DFT results

| Compound | Symmetry | Case | Theory | Remark | Average volume per atom [Å³ per atom] | measured |
|---|---|---|---|---|---|---|
| trigonal Mo3 N4 W1 | P-3m1 | (0001) in-plane biaxial strain of -2% | DFT (PBE) | - | 10 | - |
| diamond cubic Si | Fd-3m | - | r2SCAN+rVV10 | - | 20 | volume 20.02 Å³/atom (298 K, diffraction) |
| tetragonal C4 Hf1 Zr3 | P4/mmm | (001) in-plane biaxial strain of -1% | DFT (PBEsol) | - | 12 | - |
| rhombohedral Si3 Sn2 | R-3m | - | MACE-MPA-0 (machine-learned potential) | - | 26 | - |
| orthorhombic B4 Mn1 Nb1 | Pmmm | ε_[010] = -3%, uniaxial | DFT (PBEsol) | - | 8 | - |
| orthorhombic Cd4 S1 Se2 Te1 | Pmm2 | ε_[010] = +2%, uniaxial | Stillinger-Weber (force field) | - | 29 | - |
| tetragonal SrSnO3 | I4/mcm | P = 7.5 GPa | rigid-ion Morse (force field) | - | 13 | SrSnO3 (Pnma) at ambient pressure: volume 13.07 Å³/atom (diffraction) |
| monoclinic La1 Lu2 O6 Y1 | Pm | ε_[100] = -1%, uniaxial | revTPSS | - | 13 | - |
| trigonal As1 Ga1 In1 Sb1 | P3m1 | - | CHGNet 0.3.0 (machine-learned potential) | - | 30 | - |
| tetragonal Co3 Fe2 Ni3 | P-4m2 | (001) in-plane biaxial strain of -0.8% | DFT (PBEsol) | - | 11 | - |
| NaO2 | P42/mnm | - | PW91 | - | 14 | NaO2 (Pnnm): volume 13.53 Å³/atom (diffraction) |
| trigonal Al2 In2 N6 Sc1 Y1 | P3m1 | ε_[0001] = +1%, uniaxial | DFT (PBEsol) | - | 11 | - |
| trigonal C1 Si3 | P3m1 | - | r2SCAN meta-GGA | - | 15 | - |
| monoclinic ZrO2 | P21/c | +1% biaxial strain in the (001) plane | DFT (PBEsol) | - | 12 | unstrained ZrO2 (P21/c): volume 11.73 Å³/atom (298 K, diffraction) |
| orthorhombic B1 Mg1 Mn1 O4 | Ccc2 | - | PBE+U | - | 12 | - |
| monoclinic Si1 Sn1 | Cm | - | DFT-LDA | - | 26 | - |
| V2S5 | Cmmm | started as Cmmm | DFT (PBE) | - | 22 | - |
| tetragonal B1 O4 V1 | I-4 | - | vdW-DF | - | 14 | - |
| monoclinic Al2 Ga3 In1 N6 | Cm | (001) in-plane biaxial strain of -0.75% | SevenNet-0 (machine-learned potential) | - | 12 | - |
| tetragonal Cd2 O1 S1 | P4/mmm | - | r2SCAN+rVV10 | - | 17 | - |
| tetragonal As1 Ca2 O6 Sc1 | I4/m | - | DFT (PBEsol) | - | 11 | - |
| zinc-blende BP | - | - | AM05 | - | 12 | volume 11.77 Å³/atom (diffraction) |
| rhombohedral In1 Te1 | R3m | (0001) in-plane biaxial strain of -1.2% | PET-OMAD-S+D3(BJ) (machine-learned potential) | - | 32 | unstrained In1 Te1 (Fm-3m): volume 29.22 Å³/atom (diffraction) |
| orthorhombic Si1 Ti1 | Cmmm | (001) in-plane biaxial strain of -1.5% | PET-OMAD-S (machine-learned potential) | - | 14 | - |
| monoclinic Hf1 S4 Zr1 | P2/m | - | PET-MAD-S 1.6+D3(BJ) (machine-learned potential) | - | 23 | - |
| tetragonal Mg1 O2 Sn1 | P4mm | P = 6 GPa | DFT-LDA | - | 14 | - |
| monoclinic Cd1 Cu2 Mg1 O4 | Pm | - | MACE-MPA-0 (machine-learned potential) | - | 13 | - |
| wurtzite SiC | - | ε_[0001] = -1.5%, uniaxial | Tersoff (force field) | - | 10 | unstrained SiC (P63mc): volume 10.34 Å³/atom (diffraction) |
| CsLiS2 | P3m1 | - | DFT (PBE) | - | 31 | - |
| orthorhombic O6 Si2 Zr1 | C222 | (001) in-plane biaxial strain of +2.4% | r2SCAN meta-GGA | - | 17 | - |
| InCu7O4 | P2/m | - | CHGNet 0.3.0 (machine-learned potential) | - | 14 | - |
| cubic Mn1 Zn3 | Pm-3m | - | DFT (PBE) | not the ground state | 14 | volume 14.38 Å³/atom (diffraction) |